Q: What does HSE06 give for Hf2N2S (P-3m1) (at 6 GPa)?
A: The calculated minimum direct energy gap is 3.038 eV.

Q: What does HSE06 give for InAl5P6 (indium aluminum phosphide) (C222)?
A: The calculated minimum direct energy gap is 2.329 eV, the hole effective mass (harmonic mean over directions) is 0.336 mₑ, the modulus of rigidity (Hill average) is 47.93 GPa, the E_VRH is 121.5 GPa, the ν_VRH is 0.267 and the Vickers hardness HV from an empirical formula is 7.237 GPa.

Q: What does HSE06 give for SrNbNO2 (P4mm)?
A: The calculated minimum direct energy gap is 3.513 eV.
In experiments on SrNbNO2 (perovskite, I4/mcm), the band gap is 1.8 eV (powder, UV-vis diffuse reflectance spectroscopy).

Task: estimate the evGW0@r2SCAN result for Ca3Nb2O8 (calcium niobium oxide) (R-3m).
Answer: calculated minimum direct energy gap 6.108 eV

Task: estimate the HSE06 result for ordered Mg0.5Zn0.5O (P-6m2).
Answer: calculated minimum direct energy gap 3.794 eV
When Mg0.5Zn0.5O (alloy, P63mc) is measured, the band gap is 4.5 eV (film).

Q: What does HSE06 give for SrZnNBr (R-3m)?
A: The calculated minimum direct energy gap is 2.464 eV.

Task: estimate the r2SCANh result for ordered Sn0.25Si0.75 (Cm) (under biaxial strain of -1.5% in the (001) plane).
Answer: calculated minimum direct energy gap 1.224 eV

Q: What does SCAN+rVV10 give for HfSi2GeO8 (Cmmm)?
A: The calculated minimum direct energy gap is 3.736 eV.

Task: estimate the HSE06+D3(BJ) result for ScBi3Se6 (scandium bismuth selenide) (R3m).
Answer: calculated minimum direct energy gap 1.188 eV

Task: estimate the HSE06 result for ordered Cd0.25Hg0.5Zn0.25Te (P-4m2) ((110) biaxial strain, ε∥ = +2%, ε⊥ = 0).
Answer: calculated minimum direct energy gap 0.577 eV, energy relative to the unstrained structure 7.276 meV/atom and mean biaxial stress (tension positive) 1.656 GPa

Q: What does HISS+SOC give for Sr2YInAg2Se6 (Cm)?
A: The calculated minimum direct energy gap is 1.597 eV.

Task: estimate the HSE06 result for Hg2MgZn3S6 (mercury magnesium zinc sulfide) (Cm).
Answer: calculated minimum direct energy gap 1.869 eV

Q: What does HSE06 give for Mg2GeZn2O5 (R3m) (in the Mg2CdZn2O5 lattice)?
A: The calculated minimum direct energy gap is 1.823 eV.

Task: estimate the DD-r2SCANH result for IrGaS (iridium gallium sulfide) (Pmn21).
Answer: calculated minimum direct energy gap 1.379 eV

Q: What does TPSS give for Al3BN2P2 (P-4m2) (+2.4% biaxial strain in the (001) plane, other dimensions held)?
A: The calculated minimum direct energy gap is 0.643 eV.

Q: What does PBEsol give for AlBNP (Pmc21)?
A: The calculated minimum direct energy gap is 0.916 eV.